rhombohedral GaSbSe$_{2}$Te (space group R3m) | PBE+D3(BJ) | density of states at the Fermi level 0.142 states/eV per atom
monoclinic GeSSeSn (space group Pm) | rev-vdW-DF2 | cell length a 4.429 Å | lattice parameter b 3.939 Å | unit cell dimension c 11.04 Å | theoretical density 5.215 g/cm³ | mean nearest-neighbour distance 2.601 Å | angle between the a and c axes of the conventional cell 90.35 deg
tetragonal O$_{4}$Sn$_{3}$Zn (space group I4mm), uniaxial strain ε = -1% along [001] | PBE+D3(BJ) (remark: without LO-TO splitting) | highest Γ-point phonon frequency 549 1/cm
AgAlO2 (space group P63/mmc), +1.5% biaxial strain in the (0001) plane, other dimensions held | DFT-PBEsol | elastic strain energy 5.303 meV/atom | mean in-plane normal stress in the tension-positive convention 5.398 GPa
monoclinic AlN$_{3}$ScY (space group P2$_{1}$) | DFT-PBE | formation energy per atom -1.5 eV per atom
Fe7PtMnNi5 (space group P4mm) | DFT-r2SCAN (remark: doubtful: it includes the strain energy of another functional's geometry) | formation energy per atom 0.0 eV per atom
hexagonal Mn$_{4}$S$_{2}$SeTe (space group P$\bar{6}$m2) | AM05 (remark: not the ground state) | total magnetic moment per atom 1.9 μB/atom
HfGeO4 (space group Cmmm), on the lattice of HfSiO4 | HSE06@PBE | calculated E$_{g}$ (direct) 3.774 eV
trigonal Cd$_{2}$MgTe$_{4}$Zn (space group P3m1) | MACE-MPA-0+D3(BJ) (machine-learned potential) | G$_{VRH}$ 12.65 GPa | VRH-averaged elastic modulus E 34.48 GPa | single-crystal elastic constant C11 59.80 GPa | single-crystal elastic constant C12 36.40 GPa | single-crystal elastic constant C13 27.39 GPa | single-crystal elastic constant C33 75.04 GPa
rhombohedral CCr$_{2}$O (space group R$\bar{3}$m), at the lattice parameters of V$_{2}$CO | DFT (LDA) | mean nearest-neighbour distance 2.007 Å | avg. NN distance at the Cr site (6 neighbors) 2.071 Å
CrNbO4 (space group I-4m2), +2% biaxial strain in the (001) plane | DFT-r2SCAN | strain along the (001) plane normal -1.869 %
orthorhombic VWZr (space group Imma), -1% (001) biaxial strain | rev-vdW-DF2 | electronic density of states near the Fermi level (within about 0.2 eV) 1.117 states/eV per atom | elastic strain energy 2.208 meV/atom | mean in-plane normal stress in the tension-positive convention -2.203 GPa
monoclinic AuCr$_{2}$GaO$_{4}$ (space group C2/m), -1% (001) biaxial strain | DFT-PBEsol (remark: not the ground state) | V/N 11 A^3/atom
monoclinic NiSi$_{8}$Zr$_{7}$ (space group Pm) | DFT-PBEsol | electronic density of states near the Fermi level (within about 0.4 eV) 0.453 states/eV per atom
FeCoNi2 (space group Pmm2), -0.5% uniaxial strain along [001] | optB86b-vdW | electronic density of states near the Fermi level (within about 0.2 eV) 1.037 states/eV per atom | mean Fermi velocity ⟨v$_{F}$⟩ 2.614 10⁵ m/s | spin polarization P close to the Fermi level -66.94 % | maximum local spin moment 2.563 μB | elastic strain energy 0.198 meV/atom | axial stress under uniaxial loading (tensile positive) -1.231 GPa
cubic SrTiO3 (space group Pm-3m) | r²SCAN+D3(BJ) | V/N 12 A^3/atom [lab value: volume 11.85 Å³/atom (diffraction)]
InGaSeTe (space group P-3m1), +1% biaxial strain in the (0001) plane | r²SCAN+rVV10 (remark: without LO-TO splitting) | highest Γ-point phonon frequency 253 1/cm
LaRh3Si2 (space group P6/mmm) | DFT-PBEsol | formation energy per atom -1.1 eV per atom
orthorhombic MgPb$_{2}$SSe$_{2}$ (space group Immm) | DFT-PBEsol | longest Se–X distance (X = first-shell neighbor) 3.129 Å
monoclinic S$_{4}$Se$_{4}$Sn$_{2}$WZr (space group C2/m), (100) biaxial strain, ε$_{∥}$ = +1.5%, ε$_{⊥}$ = 0 | DFT-r2SCAN | elastic strain energy 2.892 meV/atom | mean in-plane normal stress in the tension-positive convention 1.293 GPa
tetragonal Ba$_{2}$LaNbO$_{6}$ (space group P4/mmm) | SCAN | V/N 17 A^3/atom [lab value: Ba2LaNbO6 (C2/m): volume 16.10 Å³/atom (diffraction)]
In2SeS, sheet | DFT (LDA) | lowest optical phonon frequency at Γ (imaginary shown as negative) 43.58 1/cm
monoclinic AlGa$_{2}$N$_{4}$Y (space group Pm), uniaxial strain ε = +0.8% along [100] | HSE06@PBE | calculated energy band gap 2.6 eV
K4Li2AsP (space group Amm2), +3% biaxial strain in the (001) plane | PET-OMAD-S+D3(BJ) (machine-learned potential) | elastic strain energy 6.124 meV/atom | mean in-plane normal stress in the tension-positive convention 1.125 GPa
Mg3CdZn2O6 (space group P3m1), +2% biaxial strain in the (0001) plane, other dimensions held | SevenNet-l3i5 (machine-learned potential) | elastic strain energy 8.048 meV/atom | mean in-plane normal stress in the tension-positive convention 4.742 GPa
Co2Au (space group I4/mmm) | SevenNet-0 (machine-learned potential) | single-crystal elastic constant C44 58.99 GPa | ν$_{H}$ 0.333 | polycrystalline longitudinal sound velocity 3.759 km s⁻¹ | shear sound speed (polycrystalline) 1.879 km s⁻¹ | Debye characteristic temperature from elastic data 263.5 K
BIBO (BIBO) | PET-OMAD-S (machine-learned potential) | V/N 12 A^3/atom [lab value: volume 11.13 Å³/atom (diffraction)]
monoclinic Ge$_{2}$In$_{2}$STe$_{4}$ (space group Cm), P = 8 GPa | DFT (LDA) | V/N 23 A^3/atom
tetragonal ZrO$_{2}$ (zirconium(IV) oxide) (space group P4$_{2}$/nmc), uniaxial strain ε = +1% along [100] | DFT-PBEsol (remark: without LO-TO splitting) | highest Γ-point phonon frequency 640 1/cm [lab value: unstrained ZrO2 (tetragonal, P42/nmc): highest zone-centre phonon 648 cm⁻¹ (powder, Raman spectroscopy)]
cubic CoMnO$_{6}$Sr$_{2}$ (space group Fm$\bar{3}$m), uniaxial strain ε = -0.8% along [110] | DFT-PBE | V/N 11 A^3/atom
triclinic AgBr$_{8}$In$_{2}$Rb (space group P$\bar{1}$) | GLLB-SC | conduction-band effective mass 0.42 m0
monoclinic N$_{8}$Si$_{3}$Zr$_{3}$ (space group Pm) | DFT-r2SCAN | calculated E$_{g}$ (direct) 2.323 eV